{"compound": "InLiO", "space_group": "P4/mmm, No. 123", "method": "LDA", "K0 [GPa]": 86}
{"compound": "AlPb2NbO6", "space_group": "Pmm2, No. 25", "method": "SevenNet-0+D3(BJ) (machine-learned potential)", "K0 [GPa]": 136}
{"compound": "stannous sulfide", "space_group": "Fm-3m, No. 225", "system": "with the lattice vectors of PbS", "method": "r2SCAN", "K0 [GPa]": 41, "measured": "unstrained SnS (Pnma): bulk modulus 38.68 GPa (polycrystal, 97% dense, ultrasonic speeds)"}
{"compound": "InGa3TeSe3", "space_group": "P3m1", "method": "PBE+D3(BJ)", "K0 [GPa]": 28}
{"compound": "Ti6C5", "space_group": "C2/m, No. 12", "method": "PET-OMAD-S (machine-learned potential)", "K0 [GPa]": 191}
{"compound": "TaW7", "space_group": "Cmmm, No. 65", "method": "EAM (force field)", "K0 [GPa]": 293}
{"compound": "SiSn", "space_group": "R-3m, No. 166", "method": "PET-OMAD-S (machine-learned potential)", "K0 [GPa]": 57}
{"compound": "Hg4SSe3", "space_group": "P3m1", "method": "PBEsol", "K0 [GPa]": 53}
{"compound": "L21 AuAgZn2", "method": "PET-OMAD-S (machine-learned potential)", "K0 [GPa]": 119}
{"compound": "zinc blende gallium mononitride", "space_group": "F-43m, No. 216", "system": "under 4 GPa", "method": "PBE", "K0 [GPa]": 188, "measured": "GaN (wurtzite, P63mc) at ambient pressure: bulk modulus 203 GPa"}
{"compound": "MgZnSe2", "space_group": "P4/mmm", "method": "PBEsol", "K0 [GPa]": 72}
{"compound": "ThMoB4", "space_group": "Cmmm, No. 65", "method": "SevenNet-0 (machine-learned potential)", "K0 [GPa]": 198}